DFT results

| Crystal | Symmetry | System | observed | Functional | Result |
|---|---|---|---|---|---|
| CuAu-ordered InGaSb2 | P-4m2 | - | - | SevenNet-0 (machine-learned potential) | stiffness matrix element C44 15.93 GPa; VRH Poisson's ratio 0.342; Vickers hardness (empirical model) 1.968 GPa; longitudinal sound speed in the polycrystalline material 3.186 km/s; transverse elastic wave velocity in the polycrystal 1.562 km/s; elastic Debye temperature θ_D 162.4 K |
| hcp Mg | - | initially HCP | C44 16.4 GPa (hcp, single crystal, 300 K), Poisson's ratio 0.29 (polycrystal, 295 K), longitudinal speed of sound 5700 m/s (hcp, 293 K), transverse speed of sound 3.05 km/s (polycrystal, 295 K), Debye temperature 330 K (hexagonal) | EAM (force field) | stiffness matrix element C44 12.78 GPa; energy relative to the P63/mmc phase -6.15 meV atom⁻¹; VRH Poisson's ratio 0.285; longitudinal sound speed in the polycrystalline material 5.877 km/s; transverse elastic wave velocity in the polycrystal 3.223 km/s; elastic Debye temperature θ_D 377.4 K |
| tetragonal strontium telluride (SrTe₂) | I4/mcm | - | - | WC | stiffness matrix element C44 21.32 GPa; VRH Poisson's ratio 0.278; longitudinal sound speed in the polycrystalline material 3.405 km/s; transverse elastic wave velocity in the polycrystal 1.887 km/s; elastic Debye temperature θ_D 193.7 K |
| rhombohedral InBNAs | R3m | - | - | MACE-MPA-0 (machine-learned potential) | stiffness matrix element C44 12.16 GPa; VRH Poisson's ratio 0.349; longitudinal sound speed in the polycrystalline material 4.233 km/s; transverse elastic wave velocity in the polycrystal 2.038 km/s; elastic Debye temperature θ_D 273.9 K |
| rhombohedral Be₃ZnSSe₃ | R3m | - | - | PET-OMat-S (machine-learned potential) | stiffness matrix element C44 40.60 GPa; VRH Poisson's ratio 0.241; longitudinal sound speed in the polycrystalline material 5.657 km/s; transverse elastic wave velocity in the polycrystal 3.303 km/s; elastic Debye temperature θ_D 415.6 K |
| Al3SbAs2 | P3m1 | on the lattice of Ga3SbAs2 | - | SevenNet-0 (machine-learned potential) | stiffness matrix element C44 21.88 GPa; VRH Poisson's ratio 0.314; longitudinal sound speed in the polycrystalline material 4.846 km/s; transverse elastic wave velocity in the polycrystal 2.523 km/s; elastic Debye temperature θ_D 284.9 K |
| trigonal indium iron gallium oxide (InFe₂GaO₆) | P3̄m1 | - | - | MACE-MPA-0 (machine-learned potential) | stiffness matrix element C44 70.08 GPa |
| hexagonal titanium indium aluminum carbide (Ti₄InAlC₂) | P6̄m2 | - | - | PET-OMAD-S (machine-learned potential) | stiffness matrix element C44 87.34 GPa |
| trigonal lanthanum yttrium lutetium oxide (La₂YLuO₆) | P3m1 | - | - | SevenNet-l3i5 (machine-learned potential) | stiffness matrix element C44 59.45 GPa; VRH Poisson's ratio 0.411; longitudinal sound speed in the polycrystalline material 4.724 km/s; transverse elastic wave velocity in the polycrystal 1.839 km/s; elastic Debye temperature θ_D 252.1 K |
| Li2BiNbO6 | P4/m | - | - | SevenNet-l3i5 (machine-learned potential) | stiffness matrix element C44 43.33 GPa; VRH Poisson's ratio 0.269; longitudinal sound speed in the polycrystalline material 6.066 km/s; transverse elastic wave velocity in the polycrystal 3.409 km/s; elastic Debye temperature θ_D 485.0 K |
| LiMgPdSn | F-43m | - | - | PBE | stiffness matrix element C44 63.59 GPa; VRH Poisson's ratio 0.284; longitudinal sound speed in the polycrystalline material 4.541 km/s; transverse elastic wave velocity in the polycrystal 2.495 km/s; elastic Debye temperature θ_D 318.8 K |
| hexagonal molybdenum phosphide (MoP) | P6̄m2 | - | Debye temperature 573 K (hexagonal WC-type, single crystal, calorimetric, specific heat) | SevenNet-0 (machine-learned potential) | stiffness matrix element C44 102.7 GPa; VRH Poisson's ratio 0.364; longitudinal sound speed in the polycrystalline material 6.726 km/s; transverse elastic wave velocity in the polycrystal 3.106 km/s; elastic Debye temperature θ_D 426.2 K |